Calculated properties

Calculations on Y6ScAlN8 (C2/m) with DFT (LDA) yield an E_f of -2.0 eV per atom. Calculations on monoclinic AgInPBr (P2/m, monoclinic) with PET-OMAD-S (machine-learned potential) yield an E_f of -0.2 eV per atom. Calculations on tetragonal GeBiGaSe4 (I-4m2, tetragonal) with PET-OMAD-S (machine-learned potential) yield an E_f of -0.2 eV per atom. With WC, we obtain for WCrO6 (P4/mmm) (remark: doubtful: it includes the strain energy of another functional's geometry) an E_f of -1.8 eV per atom. With PBE+rVV10L, we obtain for monoclinic Sb4N3F3 (C2/m, monoclinic) (remark: doubtful: it includes the strain energy of another functional's geometry) an E_f of -0.6 eV per atom. With SevenNet-l3i5 (machine-learned potential), we obtain for trigonal ZrWAlC (P-3m1, trigonal) (17% unlike-species pairs, P3m1 ordering) an E_f of -0.3 eV per atom. With WC, we obtain for A15 Ti3Hg (Pm-3n, cubic) an E_f of -0.3 eV per atom. Calculations on trigonal Sn2ZnTe3 (P-3m1, trigonal) with DFT-PBE yield an E_f of -0.2 eV per atom. Calculations on tetragonal Zr3Ti2O10 (I4/mmm, tetragonal) with DFT-PBE yield an E_f of -3.1 eV per atom. With r2SCAN+rVV10, we obtain for LaBi2TiO6 (P3m1) (remark: doubtful: it includes the strain energy of another functional's geometry) an E_f of -2.2 eV per atom. With WC, we obtain for 3C-GeC an E_f of 0.4 eV per atom. Calculations on trigonal HfZrAlN3 (P3m1, trigonal) with DFT-r2SCAN yield an E_f of -1.7 eV per atom. With DFT-PBEsol, we obtain for Heusler Ni2CuSn an E_f of -0.2 eV per atom. Calculations on tetragonal KO3 (I4/mcm, tetragonal) with SevenNet-l3i5 (machine-learned potential) yield an E_f of -0.6 eV per atom. In the lab, it shows a formation enthalpy of -259.8 kJ/mol, or -0.6732 eV/atom (powder). Calculations on monoclinic InCu7O4 (P2/m, monoclinic) with DFT-r2SCAN (remark: doubtful: it includes the strain energy of another functional's geometry) yield an E_f of -0.5 eV per atom. With DFT-PBE, we obtain for rhombohedral PdTe (R-3m, rhombohedral) (remark: doubtful: it includes the strain energy of another functional's geometry) an E_f of -0.3 eV per atom. Experimentally, PdTe (kotulskite, P63/mmc) has a formation enthalpy of -37.7 kJ/mol (298.15 K). Calculations on tetragonal Co2Cu (I4/mcm, tetragonal) with PET-OMat-S (machine-learned potential) yield an E_f of 0.4 eV per atom. Calculations on BSbO4 (I-4) with rSCAN yield an E_f of -1.8 eV per atom. Calculations on tetragonal Sr2Ti2P2OF2 (I4/mmm, tetragonal) with DFT-r2SCAN yield an E_f of -2.7 eV per atom. With SevenNet-0 (machine-learned potential), we obtain for tetragonal Mn6PbGaC2 (P4/mmm, tetragonal) an E_f of 0.0 eV per atom. Calculations on 2H-SiC (P6_3mc, hexagonal) (B4-type starting model) with PBE+D3(BJ) (remark: doubtful: it includes the strain energy of another functional's geometry) yield an E_f of -0.3 eV per atom. When SiC (3C, F-43m) is measured, the formation enthalpy is -64 kJ/mol. Calculations on InGa2PAs2 (P3m1) with SevenNet-l3i5 (machine-learned potential) yield an E_f of -0.3 eV per atom. Calculations on In2NCl (P3m1) with DFT (LDA) (remark: doubtful: it includes the strain energy of another functional's geometry) yield an E_f of -0.3 eV per atom. With DFT-r2SCAN, we obtain for Ba2PbTiO6 (P4mm) (remark: doubtful: it includes the strain energy of another functional's geometry) an E_f of -2.7 eV per atom. With DFT (LDA), we obtain for tetragonal PtAg2Au3 (P4mm, tetragonal) an E_f of 0.0 eV per atom. Calculations on monoclinic ScB7N8 (Cm, monoclinic) with PBE+D3(BJ) yield an E_f of -1.1 eV per atom. Calculations on trigonal GaTaO4 (P3_121, trigonal) with rSCAN (remark: doubtful: it includes the strain energy of another functional's geometry) yield an E_f of -2.5 eV per atom. With MACE-MPA-0 (machine-learned potential), we obtain for 1T-ZrSe2 (P-3m1, trigonal) (remark: doubtful: it includes the strain energy of another functional's geometry) an E_f of -1.3 eV per atom. Calculations on rhombohedral Al2TeSe (R3m, rhombohedral) with rVV10 yield an E_f of -0.5 eV per atom. With optB88-vdW, we obtain for trigonal Mo2Se3Te (P3m1, trigonal) an E_f of -0.5 eV per atom. With TPSS, we obtain for Ti4CdSnC2 (P-6m2) (remark: doubtful: it includes the strain energy of another functional's geometry) an E_f of -0.7 eV per atom. Calculations on tetragonal Zr5CN4 (I4/m, tetragonal) with DFT-PBEsol yield an E_f of -1.8 eV per atom.